Computed values

Calculations on UCoAs2 (No. 129) with r2SCAN (remark: the magnetic order is undecided) yield a magnetization M of 0.14 μB/atom. In experiments on it, the net moment is 0.45 μB/atom (roughly). With r2SCAN+rVV10, we obtain for Ca2AsCl (No. 166) a magnetization M of 0.00 μB/atom. With r2SCAN+rVV10, we obtain for KPtH (No. 139) a magnetization M of 0.00 μB/atom. Calculations on ordered Ni3SnGe0.5Si0.5 (No. 187) with PBEsol yield a magnetization M of 0.00 μB/atom. With r2SCAN, we obtain for ordered PdIn0.5Al0.5 (No. 4) a magnetization M of 0.00 μB/atom. Calculations on SmAgSe2 (No. 113) with r2SCAN+rVV10 (remark: 4f moments left out) yield a magnetization M of 0.00 μB/atom. Calculations on KPd3In2 (P6/mmm) with r2SCAN yield a magnetization M of 0.00 μB/atom. With PBEsol, we obtain for CaMgSi (Pnma) a magnetization M of 0.00 μB/atom. With r2SCAN, we obtain for BaY2BeO5 (I4/mcm) a magnetization M of 0.00 μB/atom. With r2SCAN, we obtain for Cs2MgF4 (No. 139) a magnetization M of 0.00 μB/atom. Calculations on CsNi4S4 (No. 166) with PBE yield a magnetization M of 0.00 μB/atom. Calculations on MgBe2N2 (No. 164) with r2SCAN+rVV10 yield a magnetization M of 0.00 μB/atom. Calculations on BaAgGe (No. 194) with PBE yield a magnetization M of 0.00 μB/atom. Calculations on Y3Sc4Ni2 (No. 189) with r2SCAN (remark: the magnetic order is undecided) yield a magnetization M of 0.10 μB/atom. Calculations on MgCuP (Pnma) with r2SCAN yield a magnetization M of 0.00 μB/atom. With PBE, we obtain for CeTc2 (No. 227) a magnetization M of 0.00 μB/atom.